compound, symmetry, case, theory, remark, result, lab value
Bi2TiAlO6, "I4mm, tetragonal", -, GGA-PBE, doubtful: it includes the strain energy of another functional's geometry, ΔH_mix relative to BiAlO3 (P4mm) and BiTiO3 (P4mm) 7.984 meV per atom, -
Ge2PBr, -, "Te substituting for Br in a sheet, 25% Te", r²SCAN, -, calculated maximum gap around the Fermi energy 0.697 eV; calculated energy separation between the highest filled and lowest empty states 0.000 eV, -
InGaPSb, Pmm2, "neutral In-on-P antisite, 32-atom cell, from the pure elements", MACE-MPA-0+D3(BJ) (machine-learned potential), -, E_f 1.35 eV, -
ordered Cd0.5Zn0.5S, "P3m1, trigonal", "(11-20)-oriented surface, 3.9 Å thick film", GGA-PBEsol, -, calculated energy band gap 2.68 eV, -
LiMgOs2O6, R32, -, GGA-PBE, doubtful: the cell and its end members may not have kept one structure, ΔH_mix relative to LiOsO3 (R-3c) and MgOsO3 (R-3c) -7.799 meV per atom, -
cuprite Cu2O, -, "Ni replacing Cu, on 1 of 16 sublattice sites", GGA-PBEsol, -, energy of substitution 0.51 eV, -
AlB3N4, -, sheet, PBE+D3, -, E_vac − E_VBM 5.71 eV, -
YScInN3, -, "(110) film, thickness of about 10 Å, with substitution of the outermost Y by Ga", GGA-PBE, -, E_vac − E_VBM 4.57 eV, -
Ta3Nb4VC2N6, Cm, -, r2SCAN+SOC, doubtful: it includes the strain energy of another functional's geometry, ΔH_mix relative to Ta3Nb4VN8 (Cm) and Ta3Nb4VC8 (Cm) -21.65 meV per atom, -
CoFe, Cmme, "(010) surface, 6.0 Å film", revPBE, -, D(E) averaged from about 0.2 eV below to about 0.2 eV above EF 0.956 states/eV per atom; spin polarisation in the vicinity of the Fermi level -69.25 %; maximum site-projected spin moment 2.813 μ_B, -
MgZn2O3, "Cmc21, orthorhombic", "(100)-oriented surface, 9.7 Å thick film", WC, doubtful: it includes the strain energy of another functional's geometry, γ_surf 1.29 J/m^2, -
MnSiN2, "Pna21, orthorhombic", -, GGA-PBE, -, unit cell dimension a 5.230 angstrom; cell parameter along the b axis 6.426 angstrom; lattice parameter c 5.112 angstrom, "a = 5.268, b = 6.513, c = 5.074 Å (293 K, powder XRD, on the paper's own axes)"
SnSi5Ge6, P3m1, "B substituting for Si (site 3 of 5), 1 in 15", PET-OMat-S (machine-learned potential), -, energy of substitution 0.74 eV, -
TiCuAl3, "P3m1, trigonal", "(11-20)-oriented surface, 6.2 Å thick film", GGA-PBE, -, calculated energy band gap 0.00 eV, -
NbMoTaVS8, "Pmmm, orthorhombic", -, SevenNet-l3i5 (machine-learned potential), doubtful: the cell and its end members may not have kept one structure, ΔH_mix relative to NbMoV2S8 (Pmmm) and NbMoTa2S8 (Pmmm) -10.36 meV per atom, -
Sn3S2Se4, P3m1, "Cl substituting for S (site 2 of 2), 12.5% Cl", PBE+D3(BJ), -, "unit cell dimension a 3.795 angstrom; lattice parameter c 18.00 angstrom; doped-site bond distance d_avg, averaged over the 3 nearest neighbours 2.799 angstrom; relative variation of the volume per atom 1.622 %", -